Simulation summary

| Compound | Symmetry | Case | Method | Mean atomic volume [Å3/atom] | experiment |
|---|---|---|---|---|---|
| TiSiC$_2$ | No. 186 | - | SevenNet-0 (machine-learned potential) | 11.6 | - |
| cubic CdS | No. 216 | -1% uniaxial strain along [001] | PBE+D3 | 25.6 | unstrained CdS (F-43m): volume = 24.81 Å³/atom (diffraction) |
| BaMgHfTiO$_6$ | No. 216 | - | AM05 | 12.9 | - |
| Sn$_3$SeTe$_2$ | No. 12 | -0.8% uniaxial strain along [010] | PBEsol | 29.4 | - |
| ferroelectric LiNbO3 | R3c | - | RPBE | 11.5 | volume = 10.62 Å³/atom (300 K, diffraction) |
| GeSi$_5$N$_8$ | No. 6 | - | PET-OMat-S+D3(BJ) (machine-learned potential) | 10.8 | - |
| HgCd$_3$S$_4$ | No. 8 | - | SevenNet-0 (machine-learned potential) | 26.5 | - |
| HfNbN$_2$ | No. 187 | - | PBE | 11.2 | - |
| CaIn | Pm-3m | +2% uniaxial strain along [111] | PET-MAD-S 1.6 (machine-learned potential) | 28.6 | - |
| W$_2$SSe$_3$ | No. 156 | - | rVV10 | 20.5 | - |
| fluorite-type AuGa$_2$ | - | - | PBEsol | 18.9 | volume = 18.57 Å³/atom (diffraction) |
| Zn$_2$SeTe | No. 156 | - | r2SCAN | 25.5 | - |
| CSi$_7$ | No. 38 | - | PBEsol | 17.3 | - |
| Sc3YIn2Ga3P9 | P31m | - | MACE-MPA-0 (machine-learned potential) | 19.1 | - |
| NiOsCl$_6$ | No. 5 | - | LDA | 20.1 | - |
| Ga$_2$NAs | No. 8 | - | MACE-MPA-0 (machine-learned potential) | 17.2 | - |
| AgBiSbCl | No. 160 | at 1 GPa | PET-OMat-S (machine-learned potential) | 33.7 | - |
| FePtPdNi | No. 47 | +2.4% biaxial strain in the (100) plane | EAM (force field) | 12.9 | - |
| Eu$_3$FeO | No. 221 | - | SevenNet-0 (machine-learned potential) | 25.8 | - |
| GaAlN$_2$ | No. 115 | - | PET-OMAD-S+D3(BJ) (machine-learned potential) | 10.7 | - |
| Zr$_2$GeSiO$_8$ | No. 143 | -0.75% uniaxial strain along [11-20] | rigid-ion Morse (force field) | 25.3 | - |
| Ni3Cu3Sn2 | R-3m | at 5 GPa | PBE | 13.3 | - |
| RhCo$_5$Al$_6$ | No. 123 | - | MACE-MPA-0 (machine-learned potential) | 11.9 | - |
| SnPb$_2$S$_3$ | No. 71 | +3% biaxial strain in the (001) plane | LAK | 28.6 | - |